crystal; symmetry; system; method; volume [Å^3/atom]; expt.
YGa2; P6/mmm; -3% uniaxial strain along [0001]; LAK; 21.1; unstrained YGa2 (P6/mmm): volume = 21.10 Å³/atom (diffraction)
Cd1 Cs2 O6 S2; R-3m; P = 1.5 GPa; PBEsol; 16.7; -
Cl6 Ge1 Sn1 Tl2; Pm; -; SevenNet-0 (machine-learned potential); 33.4; -
Mo2 O11 Ta2; R-3m; -; SevenNet-l3i5+D3(BJ) (machine-learned potential); 15.9; -
Al1 Ga1 In2 N4; Pmm2; -; PBE+D3(BJ); 12.9; -
Al2 Mg1; Cmcm; -; PBE; 18.3; -
ordered Si0.5Ge0.25Sn0.25; P3m1; -; r2SCAN; 24.3; -
dipotassium hexafluorotitanate; P-3m1; -; PBEsol; 14.6; volume = 14.63 Å³/atom (diffraction)
Ga3SbAs2; P3m1; -; PBEsol; 24.7; -
Al2CS; R3m; +2% uniaxial strain along [11-20]; optB86b-vdW; 15.7; -
BiBa2NbO6; P4/mmm; -; PBEsol; 15.7; -
ordered Mg0.5Zn0.5O; R-3m; -; PBEsol+U; 9.5; -
Li1 S3 Ta1; Amm2; -; PBEsol; 22.5; -
t-hafnium(IV) oxide; -; +1.5% (001) biaxial strain; PET-MAD-S 1.6 (machine-learned potential); 11.4; unstrained HfO2 (P21/c): volume = 11.53 Å³/atom (diffraction)
C1 O6 Si2; C222; -; PBE; 11.8; -
In1 N4 Sc1 Y2; R3m; -; PET-OMat-S (machine-learned potential); 13.5; -
ordered W0.75Mo0.25Se2; Pmm2; P = 1.5 GPa; SevenNet-l3i5+D3(BJ) (machine-learned potential); 19.4; -
NiSb2; Pnnm; -1.5% biaxial strain in the (010) plane; r2SCAN; 20.6; unstrained NiSb2 (Pnnm): volume = 19.00 Å³/atom (diffraction)
Mn1 Si1 Zr1; Pmc2_1; -; PBE; 15.6; -
Ga2 In2 P1 Sb3; R3m; +2% (0001) biaxial strain; PBE; 31.8; -
Sr6CN2S; P4/mmm; -; PBEsol; 24.5; -
Mn1 Ni6 Pt5; P4/mmm; -2% (001) biaxial strain; PBEsol; 12.5; -
Cd2 Te3 Zn1; P3m1; 33% unlike-species pairs, P3m1 ordering; PBE; 34.0; -
lithium hexafluorophosphate; R-3; -; LDA; 9.9; -
Sn7C; P-43m; -; GFN1-xTB (tight binding); 28.1; -
B2 N3 Sc1; R32; -; r2SCAN+D3(BJ); 11.3; -
Bi1 Hg1 O2; P6_3/mmc; -; MACE-MPA-0 (machine-learned potential); 19.9; -
Co1 Ni1 Pt2; Cmmm; -2% (010) biaxial strain; EAM (force field); 12.6; -
Hg1 Mn1 Se2; Cm; [001] axis strained uniaxially by +1%; PBE; 27.7; -
WMoO6; P4mm; -; PBEsol; 13.9; -
calcite-type ScBO3; R-3c; +2.4% biaxial strain in the (0001) plane; LDA; 9.9; unstrained ScBO3 (R-3c): volume = 9.93 Å³/atom (diffraction)
Pb1 Ta1 Te3; P6_3/mmc; P = 1 GPa; PBEsol; 28.4; -